First-principles data

Within HSE, tetragonal NaCsSe (space group P4₂/mmc) is found to have an electron effective mass of 0.32 mₑ.
Within HSE, tetragonal ordered Mg₀.₅Cd₀.₂₅Zn₀.₂₅Se (space group P-4m2) is found to have a calculated minimum direct band gap of 2.628 eV and a harmonic mean of the directional hole effective masses of 0.413 mₑ.
Within MACE-MPA-0 (machine-learned potential), WMnCoGa (space group I4/mmm) is found to have a formation energy per atom of -0.1 eV/atom.
rhombohedral Mo₂VHf₂ (space group R-3m) was studied in HSE, where its average volume per atom equals 17 Å³/atom.
SrHfO3 (space group R-3) was studied in GGA-PBEsol, where its static dielectric constant equals 13. Measurements on SrHfO3 (orthorhombic perovskite, Pnma) find a static permittivity of 26.2 (300 K, parallel-plate capacitance).
Within r²SCAN, MnPtO4 (space group I41md) is found to have a cell length a of 6.322 Å, a c-axis length of 6.024 Å, a crystallographic density D_x of 8.662 g/cc and an average nearest-neighbour interatomic distance of 1.897 Å.
Within HISS, Cd4Hg2S3TeSe2 (space group Cm) (-2.4% biaxial strain in the (001) plane) is found to have a calculated E_gap of 1.0 eV.
FeIr7 (space group Fm-3m) (at 20 GPa) was studied in r²SCAN (remark: not the ground state), where its average volume per atom equals 13 Å³/atom.
monoclinic AgRbF₅ (space group C2/m) was studied in GGA-PBEsol, where its bulk modulus B equals 19 GPa.
Within PBEsol+D3(BJ), rhombohedral Sr₂CsO₆I (space group R-3) is found to have an average volume per atom of 17 Å³/atom.
Within TPSSh, rhombohedral VCu₃Se₃Te (space group R3m) (using the Cu₃VS₃Te cell parameters) is found to have a calculated minimum direct band gap of 1.786 eV.
Within HSE06+D3(BJ), tetragonal ZrSiTe (space group P4/nmm) (remark: doubtful: it relaxed to a cell whose proportions differ from the given one's by over 8%) is found to have an average volume per atom of 20 Å³/atom. In the lab, it shows a volume of 21.58 Å³/atom (diffraction).
monoclinic CdZnBeTe₃ (space group Cc) was studied in HISS, where its electron effective mass equals 0.15 mₑ.
In5AlN4As2 (space group P3m1) was studied in GGA-PBEsol, where its elastic stiffness constant C44 equals 25.28 GPa, its ν_H equals 0.331, its Vickers hardness H_V from an empirical formula equals 5.652 GPa, its longitudinal wave speed c_L in a polycrystal equals 4.919 km/s, its shear sound speed (polycrystalline) equals 2.474 km/s and its θ_D^el equals 313.7 K.
Cu2Zn3 (space group R-3m) was studied in r²SCAN, where its average DOS within approximately ±0.2 eV of the Fermi level equals 0.199 states/eV per atom.
KLuS2 (space group R-3m) was studied in HSE, where its calculated E_gap equals 3.4 eV. Experiment gives it an optical gap of 4.03 eV (at room temperature, by photoluminescence excitation, on Eu-doped single-crystalline platelets).
Within rVV10, Hf2SnPtSe8 (space group P3m1) is found to have a formation energy per atom of -0.8 eV/atom.
Within r²SCAN, Y4Ru3In (space group P4/mmm) is found to have an average DOS within approximately ±0.2 eV of the Fermi level of 0.555 states/eV per atom.
Within PET-MAD-S 1.6+D3(BJ) (machine-learned potential), trigonal Hg₇BeSSe₇ (space group P3m1) is found to have a bulk modulus B of 51 GPa.
BaIn2Ga2 (space group I4/mmm) (at 6 GPa) was studied in HSEsol+SOC, where its average DOS within approximately ±0.2 eV of the Fermi level equals 0.166 states/eV per atom.
BaSr7Ge16 (space group Pm) was studied in GGA-PBEsol (remark: doubtful: the gap is so narrow that the bands may be inverted), where its electron effective mass equals 0.24 mₑ.
Within GGA-PBEsol, Zn2GaPN4 (space group I-4) (+2% biaxial strain in the (001) plane) is found to have an average volume per atom of 11 Å³/atom.
monoclinic SnHfS₄ (space group P2/m) was studied in PET-OMat-S+D3(BJ) (machine-learned potential), where its average κ_L at 300 K equals 4.619 W m⁻¹ K⁻¹ and its lattice thermal conductivity (κ_xx + κ_yy + κ_zz)/3 at 300 K with one isotope per element equals 4.669 W m⁻¹ K⁻¹.
Within DFT-LDA, monoclinic SnTi₂Ca₂O₈ (space group C2/m) (remark: doubtful) is found to have an electron effective mass of 2.08 mₑ.